compound	symmetry	case	measured	functional	remark	result
NiAs-type nickel(II) telluride	P6₃/mmc, no. 194	-	-	GGA-PBEsol	-	density of states within about 0.2 eV of the Fermi level 0.601 states/eV per atom; mean Fermi velocity 4.891 10⁵ m/s; shear modulus (Hill average) 38.73 GPa; Young's modulus (Hill average) 104.8 GPa; elastic constant C11 181.9 GPa; elastic constant C12 100.9 GPa
alpha′-Ag₃In	-	-1% (001) biaxial strain	-	PBEsol+D3(BJ)	doubtful	density of states within about 0.2 eV of the Fermi level 0.278 states/eV per atom
B1 hafnium nitride	-	under 3 GPa pressure	-	LDA	-	density of states within about 0.2 eV of the Fermi level 0.290 states/eV per atom; mean Fermi velocity 11.34 10⁵ m/s
Ge1 Nb1 Sb1	P4/nmm, no. 129	-	-	r²SCAN	-	density of states within about 0.2 eV of the Fermi level 0.237 states/eV per atom; Drude plasma energy (mean over directions) 2.180 eV; Drude plasma energy (in the basal plane) 2.235 eV; Drude plasma energy (along c) 2.066 eV; resistivity times mean free path, ρλ (mean over directions) 46.62 10⁻¹⁶ Ω m²; resistivity times mean free path, ρλ (in the basal plane) 42.37 10⁻¹⁶ Ω m²
ZnCu	P63/mmc	-	-	LDA	-	density of states within about 0.2 eV of the Fermi level 0.298 states/eV per atom
Rh1 Ru1	P3m1, no. 156	-	-	GGA-PBEsol	-	density of states within about 0.2 eV of the Fermi level 1.042 states/eV per atom; mean Fermi velocity 4.748 10⁵ m/s; Drude plasma energy (mean over directions) 7.750 eV; Drude plasma energy (in the basal plane) 8.375 eV; Drude plasma energy (along c) 6.315 eV; resistivity times mean free path, ρλ (mean over directions) 4.985 10⁻¹⁶ Ω m²
Ag1 Cu1 Sn3	P3m1, no. 156	-	-	AM05	-	density of states within about 0.2 eV of the Fermi level 0.406 states/eV per atom
Cu2Al3	P-3m1	-	-	GGA-PBEsol	-	density of states within about 0.2 eV of the Fermi level 0.256 states/eV per atom; Drude plasma energy (mean over directions) 6.134 eV; Drude plasma energy (in the basal plane) 6.330 eV; Drude plasma energy (along c) 5.722 eV; resistivity times mean free path, ρλ (mean over directions) 13.13 10⁻¹⁶ Ω m²; resistivity times mean free path, ρλ (in the basal plane) 12.64 10⁻¹⁶ Ω m²
C1 Nb1 Ta1	P3m1, no. 156	-	-	GGA-PBE	-	density of states within about 0.2 eV of the Fermi level 0.295 states/eV per atom; mean Fermi velocity 3.502 10⁵ m/s
NbZr2CN2	I4mm	-	-	revPBE	-	density of states within about 0.2 eV of the Fermi level 0.304 states/eV per atom
Li1 Zr1	Pm-3m, no. 221	-	-	r²SCAN	-	density of states within about 0.2 eV of the Fermi level 0.978 states/eV per atom; mean Fermi velocity 3.327 10⁵ m/s; Drude plasma energy (mean over directions) 4.174 eV; resistivity times mean free path, ρλ (mean over directions) 10.72 10⁻¹⁶ Ω m²
Be1 Si1 Ta1	P6₃/mmc, no. 194	fixed BeHfSi cell	-	LDA	-	density of states within about 0.2 eV of the Fermi level 0.347 states/eV per atom
indium	I4/mmm, no. 139	-	plasma energy 10.9 eV (unrestricted Drude plus two-Lorentz fit)	PW91	-	density of states within about 0.2 eV of the Fermi level 0.464 states/eV per atom; mean Fermi velocity 14.31 10⁵ m/s; Drude plasma energy (mean over directions) 9.958 eV; Drude plasma energy (in the basal plane) 10.02 eV; Drude plasma energy (along c) 9.827 eV; resistivity times mean free path, ρλ (mean over directions) 7.660 10⁻¹⁶ Ω m²
Sr2N	R-3m	on the lattice of Ca2N	-	GGA-PBE	-	density of states within about 0.2 eV of the Fermi level 0.363 states/eV per atom; mean Fermi velocity 4.105 10⁵ m/s
Ge1 Hf1 N2	P-6m2, no. 187	-	-	r²SCAN	doubtful	density of states within about 0.2 eV of the Fermi level 0.170 states/eV per atom; mean Fermi velocity 2.363 10⁵ m/s
hexagonal titanium diboride	-	-	-	GGA-PBE	-	density of states within about 0.2 eV of the Fermi level 0.127 states/eV per atom
rock-salt zirconium nitride	-	-	-	WC	-	density of states within about 0.2 eV of the Fermi level 0.322 states/eV per atom; mean Fermi velocity 10.53 10⁵ m/s
CsCl-type RhIn	Pm-3m	-	-	GGA-PBE	-	density of states within about 0.2 eV of the Fermi level 0.575 states/eV per atom; mean Fermi velocity 3.747 10⁵ m/s
Al1 Nb3 Ru2	P4/mmm, no. 123	-	-	r²SCAN	-	density of states within about 0.2 eV of the Fermi level 0.674 states/eV per atom; Drude plasma energy (mean over directions) 4.333 eV; Drude plasma energy (in the basal plane) 5.014 eV; Drude plasma energy (along c) 2.463 eV; resistivity times mean free path, ρλ (mean over directions) 12.09 10⁻¹⁶ Ω m²; resistivity times mean free path, ρλ (in the basal plane) 9.134 10⁻¹⁶ Ω m²
hexagonal WC	P-6m2	-	-	r²SCAN	-	density of states within about 0.2 eV of the Fermi level 0.134 states/eV per atom
β-LiPb	Pm-3m	-	-	GGA-PBEsol	-	density of states within about 0.2 eV of the Fermi level 0.339 states/eV per atom; mean Fermi velocity 14.19 10⁵ m/s; shear modulus (Hill average) 14.80 GPa; Young's modulus (Hill average) 39.08 GPa; elastic constant C11 51.97 GPa; elastic constant C12 28.46 GPa
CsCl-type PdCu	-	-1.5% (110) biaxial strain	-	GGA-PBEsol	doubtful	density of states within about 0.2 eV of the Fermi level 0.679 states/eV per atom
Cu1 Sc1	Pm-3m, no. 221	fixed YCu cell	-	AM05	-	density of states within about 0.2 eV of the Fermi level 0.804 states/eV per atom; mean Fermi velocity 4.341 10⁵ m/s
rock-salt NbC	Fm-3m	at 5 GPa	-	GGA-PBE	-	density of states within about 0.2 eV of the Fermi level 0.366 states/eV per atom; mean Fermi velocity 8.142 10⁵ m/s